Computed values

Formula & Symmetry & System & experiment & Functional & Remark & Volume [A^3/atom] \\
\hline
TiPtPdAu & I4̄m2, no. 119 & - & - & EAM (force field) & - & 16.1 \\
YNi₂SiGe & Pma2, no. 28 & 2 + 2 superlattice & - & HSE12s & - & 15.1 \\
Ni₂Sn₃ & P3̄m1, no. 164 & - & - & HSE06 & - & 18.7 \\
Ba₄GeP & P4/mmm, no. 123 & - & - & PBEsol & - & 38.2 \\
Ta₂Rh₂CuAu & P4mm, no. 99 & 2 + 2 superlattice & - & PET-OMAD-S (machine-learned potential) & - & 15.1 \\
AlGa & Amm2 & 3 + 3 superlattice & - & PET-MAD-S 1.6 (machine-learned potential) & doubtful: it relaxed to a cell whose proportions differ from the given one's by over 8% & 17.5 \\
NiPdB & P4/mbm, no. 127 & 1 + 1 superlattice & - & r²SCAN & - & 10.2 \\
ZrMoMgC & P6₃mc, no. 186 & - & - & PET-OMat-S (machine-learned potential) & - & 16.4 \\
SrCo₂Ga & Pmmn, no. 59 & - & - & PBEsol & - & 19.4 \\
Nb₂SeS & Pmm2, no. 25 & 1 + 1 superlattice & - & r²SCAN & - & 16.8 \\
Ga₂AsP & Pca2₁, no. 29 & 2 + 2 superlattice & - & MACE-MPA-0 (machine-learned potential) & - & 22.3 \\
FeWP₂ & P6₃/mmc, no. 194 & - & - & PET-OMat-S (machine-learned potential) & - & 13.3 \\
Ta₅V₅Ru₂ & Pmmm, no. 47 & 1 + 1 superlattice & - & HISS & - & 15.2 \\
HfTiSe3 & P21/m & - & - & PBEsol & - & 20.6 \\
Pt₂Co₃Cu₃ & R3̄m, no. 166 & 1 + 1 superlattice & - & EAM (force field) & - & 11.8 \\
Cs₃Rb₃TeSe₅ & P31m, no. 157 & 1 + 1 superlattice & - & r²SCAN & - & 44.0 \\
MgPtGa & P6₃/mmc, no. 194 & - & - & PET-OMat-S (machine-learned potential) & - & 16.6 \\
RhSiS & P2₁/c, no. 14 & - & - & MACE-MPA-0 (machine-learned potential) & - & 16.0 \\
CaMg₂Sb₂ & I4/mmm, no. 139 & - & CaMg2Sb2 (P-3m1): volume 28.51 Å³/atom (diffraction) & PBEsol & - & 27.3 \\
TiNb & P-3m1 & 2 + 2 superlattice & - & PET-MAD-S 1.6 (machine-learned potential) & - & 18.2 \\
Hf₂As & I4/mmm, no. 139 & - & - & r²SCAN & - & 19.0 \\
LiCaCl₃ & R3c, no. 161 & - & - & PBEsol & - & 22.6 \\
SrCaGe2N2 & P21/m & 2 + 2 superlattice & - & PBEsol & - & 16.8 \\
Sc₄Au₂TlCd & P4/mmm, no. 123 & 1 + 1 superlattice & - & r²SCAN+SOC & - & 20.8 \\